Simulation summary

1. Tl$_2$O (R$\bar{3}$m, No. 166), [11$\bar{2}$0] axis strained uniaxially by -0.75%: rev-vdW-DF2 volume 23.3 Å³/atom; vs experiment: unstrained Tl2O (R-3m): volume = 22.51 Å³/atom (diffraction)
2. Ti$_5$Cu$_3$Ru$_2$ (P3m1, No. 156): PET-OMat-S (machine-learned potential) lowest optical phonon at the zone centre (negative if imaginary) -37.42 cm⁻¹